The (001) surface of rock-salt ScN (Fm-3m) (11.3 Å film) was studied in DFT (r2SCAN), where its calculated minimum vertical band gap equals 0.384 eV. Measurements on bulk ScN (rock-salt, Fm-3m) find a smallest direct gap of 2.1 eV.
VTaO4 (Cmmm) was studied in DFT (PBE), where its D(E) averaged from about 0.4 eV below to about 0.4 eV above EF equals 0.486 states/eV per atom, its spin polarization near EF equals 91.45 % and its largest single-site spin moment (m_max) equals 1.757 μB.
The (101) surface of RuCuAl4 (P4/mmm) (6.7 Å film) was studied in DFT (PBEsol) (remark: doubtful), where its D(E) averaged from about 0.2 eV below to about 0.2 eV above EF equals 0.511 states/eV per atom.
The (10-10) surface of wurtzite BP (8.3 Å film) was studied in DFT (PBE), where its ionization potential equals 5.12 eV.
The (110) surface of GaAs (16.3 Å film) was studied in DFT-LDA, where its electron affinity equals 4.54 eV. Measurements on it find an electron affinity of 4.07 eV (single crystal, (110) face, photoelectric threshold minus gap).
The (11-20) surface of hexagonal MoP (9.6 Å film) was studied in vdW-DF-C09, where its work function Φ equals 4.61 eV.
Lu2FeNi3B4C2 (C222, no. 21) was studied in DFT-LDA, where its formation energy per atom equals -0.56 eV per atom.
A neutral In-on-Sc antisite defect (site 1 of 2) in Sc2In3Al3N8 (Cmm2, no. 35) (32-atom cell, from the pure elements) was studied in DFT-LDA (remark: doubtful: it includes the strain energy of another functional's geometry), where its formation energy equals 3.17 eV.
In2Al5Ga3Sb10 (Pm, no. 6) was studied in DFT-LDA, where its calculated VBM–CBM gap equals 0.24 eV.
The neutral O self-interstitial in HfTiO4 (P2_1, no. 4) (24-atom cell) was studied in DFT (PBEsol), where its displacement d_max of the most displaced host atom equals 0.603 Å.
The (10-10) surface of C14 YOs2 (4.5 Å film) was studied in vdW-DF, where its work function Φ equals 2.53 eV.
MnFeNi6 (Fm-3m, no. 225) was studied in DFT-LDA (remark: doubtful: it includes the strain energy of another functional's geometry), where its formation energy per atom equals -0.03 eV per atom.
TaTiO4 (Cmmm, no. 65) was studied in DFT (PBE), where its calculated VBM–CBM gap equals 0.00 eV.
Within DFT (PBEsol), a (100) film of Pt2GeSi (about 7 Å thick (on the ordered crystal's own axes), with Sn for the outermost Ge) is found to have a D(E) averaged from about 0.2 eV below to about 0.2 eV above EF of 0.397 states/eV per atom.
Within DFT (r2SCAN), a Mg dopant on a Cu site in CuAlSiSe4 (C2, no. 5) (1 in 6) (remark: doubtful) is found to have a D(E) averaged from about 0.4 eV below to about 0.4 eV above EF of 0.226 states/eV per atom.
YSc2AlN4 (P2/m, no. 10) was studied in SevenNet-l3i5 (machine-learned potential), where its incompressibility equals 197 GPa.
Within RPBE, NiPdGeSi (Pm, no. 6) is found to have a D(E) averaged from about 0.4 eV below to about 0.4 eV above EF of 0.337 states/eV per atom and a formation energy referenced to the Pmc21 phases of Ni2GeSi and Pd2GeSi of 42.83 meV per atom.
Sb substituting for S (next to 3 Ga) in InGaSSe (P3m1) (25% Sb) was studied in PBE+D3(BJ) (remark: doubtful), where its net spin magnetization integrated over the cell equals 0.306 μB and its largest single-site spin moment (m_max) equals 0.102 μB.
hexagonal La2O3 (P-3m1) was studied in PET-OMat-S (machine-learned potential), where its volume per atom equals 16.6 A^3/atom. In experiments on La2O3 (Ia-3), the volume is 18.62 Å³/atom (diffraction).
Within DFT (PBEsol), a neutral vacancy on the Ba sublattice in cubic perovskite BaMnO3 (40-atom cell) is found to have a net spin magnetization integrated over the cell of 0.003 μB and a largest single-site spin moment (m_max) of 2.005 μB.
A 2D slab of LiPO2H2 (C2/m, no. 12) (1 layer) was studied in DFT-LDA, where its calculated VBM–CBM gap equals 5.21 eV.
The (111) surface of Ti (Fm-3m, no. 225) (14.2 Å film) was studied in DFT (PBE), where its calculated VBM–CBM gap equals 0.00 eV. In experiments on bulk Ti (P63/mmc), the band gap is 0 eV (a metal, no gap).
Neutral Li at an interstitial site in 2H-SnS2 (P-3m1, no. 164) (27-atom cell) was studied in r²SCAN+D3(BJ), where its displacement d_max of the most displaced host atom equals 0.225 Å.
A S dopant on a N site in LaNiBN (P4/nmm, no. 129) (12.5% S) was studied in DFT (r2SCAN), where its D(E) averaged from about 0.4 eV below to about 0.4 eV above EF equals 0.415 states/eV per atom.